Calculated properties

hexagonal Ag1 Sn1 Ti6 (space group P6̄m2, no. 187); r²SCAN (remark: doubtful); electrical resistivity at 300 K: 128 uOhm cm
CuAl2-type Ta2Ni (space group I4/mcm), +1% biaxial strain in the (100) plane; HSE06; cell volume per atom: 16 Å^3/atom [experiment: unstrained Ta2Ni (I4/mcm): volume 15.69 Å³/atom (diffraction)]
Mg2Si2PSb3 (space group C2); r2SCAN+D3(BJ); formation energy from the elements: -0.2 eV per atom
Rb2VF4 (space group I4/mmm); r²SCAN; formation energy from the elements: -3.1 eV per atom
2H-niobium disulfide (space group P6₃/mmc, no. 194), -1.2% isotropic strain within the (0001) plane; BEEF-vdW; cell volume per atom: 20 Å^3/atom
Ca2O2BrCl2 (space group C2/m); optB86b-vdW; density of electronic states g(E) within roughly 0.4 eV on either side of the Fermi level: 0.345 states/eV per atom
orthorhombic tridymite (silica) (space group C222₁, no. 20), uniaxial strain ∥ [001]: -2%; HSE06; cell volume per atom: 15 Å^3/atom [experiment: unstrained SiO2 (C2221): volume 15.08 Å³/atom (diffraction)]
RbKCu2Se2 (space group P-3m1); r²SCAN; wavenumber of the lowest-lying optical phonon at the Brillouin zone centre (negative if imaginary): 54.72 cm⁻¹; lattice thermal conductivity (κxx + κyy + κzz)/3 at room temperature: 2.412 W/mK; lattice thermal conductivity κ⊥ (normal to c) at room temperature: 3.010 W/mK; lattice thermal conductivity parallel to c (300 K): 1.215 W/mK; average lattice thermal conductivity of the isotopically pure crystal at room temperature: 2.438 W/mK
Rb2PdH6 (space group Fm-3m); r2SCAN+SOC; theoretical Eg (direct): 3.806 eV
ceria (CeO2) (space group Fm-3m), +3% shear strain between [001] and [110]; r²SCAN; ⟨dNN⟩: 2.324 angstrom; shortest Ce–X distance (X in the first shell): 2.324 angstrom; d_max from Ce to its first coordination shell: 2.385 angstrom
tetragonal Ga2 S5 (space group I4/m, no. 87); PBEsol; wavenumber of the lowest-lying optical phonon at the Brillouin zone centre (negative if imaginary): 93.65 cm⁻¹
tetragonal Cu1 Pt6 Sc1 (space group P4/mmm, no. 123); r2SCAN+SOC; cell volume per atom: 15 Å^3/atom
rhombohedral ordered In₀.₄Ga₀.₆P₀.₈Sb₀.₂ (space group R3m, no. 160), +0.8% isotropic strain within the (0001) plane; r2SCAN+D3(BJ)-ATM; strain-induced change in total energy: 1.463 meV per atom; average in-plane stress (tensile positive): 1.210 GPa
CuAu-ordered copper indium sulfide (space group P4̄m2, no. 115); r²SCAN; ρ: 4.744 g cm⁻³; ⟨dNN⟩: 2.357 angstrom; length of lattice vector a: 3.933 angstrom; unit cell dimension c: 5.489 angstrom; shortest Cu–X distance (X any atom): 2.313 angstrom [experiment: a = 3.932, c = 5.498 Å (single crystal, single-crystal X-ray diffraction); CuInS2 (chalcopyrite, I-42d): density 4.71 g/cm³]
Co3N (space group P6322), -2.25% biaxial strain in the (11-20) plane; MS1; density of electronic states g(E) within roughly 0.2 eV on either side of the Fermi level: 0.551 states/eV per atom; spin polarization around the Fermi energy: -11.29 %; maximum spin magnetic moment on a single atom: 1.110 μ_B
CdAlAsTe (space group R3m); HSE06; theoretical Eg (direct): 1.081 eV
tetragonal Sb4 Sc7 Zr1 (space group I4̄2m, no. 121); HSE06; density of electronic states g(E) within roughly 0.4 eV on either side of the Fermi level: 0.582 states/eV per atom
CoPt3 (space group C2/m), +3.6% biaxial strain in the (001) plane, other dimensions held; r²SCAN; ⟨dNN⟩: 2.755 angstrom; shortest Pt–X distance (X in the first shell): 2.750 angstrom; d_max from Pt to its first coordination shell: 2.859 angstrom
orthorhombic Al2 Ga1 N3 (space group Cmc2₁, no. 36); GW (G0W0 from r2SCAN); theoretical band-gap energy: 5.3 eV [experiment: Al2 Ga1 N3 (alloy, P63mc): band gap 4.87 eV (film, optical transmittance and reflectance)]
rutile germanium dioxide; vdW-DF-C09; cell volume per atom: 10 Å^3/atom [experiment: volume 9.20 Å³/atom (diffraction)]
SiSe2 (space group C2221); r2SCAN+D3(BJ); cell volume per atom: 28 Å^3/atom [experiment: SiSe2 (Ibam): volume 28.28 Å³/atom (diffraction)]
tetragonal Cu2 In2 Sr1 (space group I4/mmm, no. 139); PBEsol; electrical resistivity at 300 K: 11 uOhm cm
Lu7InO12 (space group Pm), on the lattice of Sc7InO12; LDA; theoretical Eg (direct): 2.648 eV
cubic Fr2 I6 K1 La1 (space group Fm3̄m, no. 225); PBEsol; mean electronic dielectric constant ε∞: 3.340; orientationally averaged refractive index in the long-wavelength limit: 1.828; birefringence Δn (ne − no): 0.000
tetragonal silver gallium sulfide, -1.5% isotropic strain within the (110) plane; PBEsol; strain-induced change in total energy: 3.366 meV per atom; average in-plane stress (tensile positive): -1.717 GPa
tetragonal Cd1 Li1 Rb1 Se2 (space group I4̄m2, no. 119); r²SCAN; electron band mass: 0.21 m0
Li2CdSiSe2Te2 (space group Fmm2); r²SCAN; cell volume per atom: 27 Å^3/atom
trigonal Pt2 S1 Se5 Zr1 (space group P3m1, no. 156), +2.25% axial strain along [0001] at fixed cross-section; rVV10; theoretical band-gap energy: 0.0 eV
rhombohedral Co1 Cu3 (space group R3̄m, no. 166); PBEsol; bulk elastic modulus: 181 GPa
InAl2Bi3 (space group Imm2); PBEsol; cell volume per atom: 34 Å^3/atom
tetragonal Ga1 Ge1 K1 Se4 (space group I4̄, no. 82); r²SCAN; low-frequency dielectric constant: 8
CsTl2InCl6 (space group R3); LDA; θD from the mean sound velocity: 83.91 K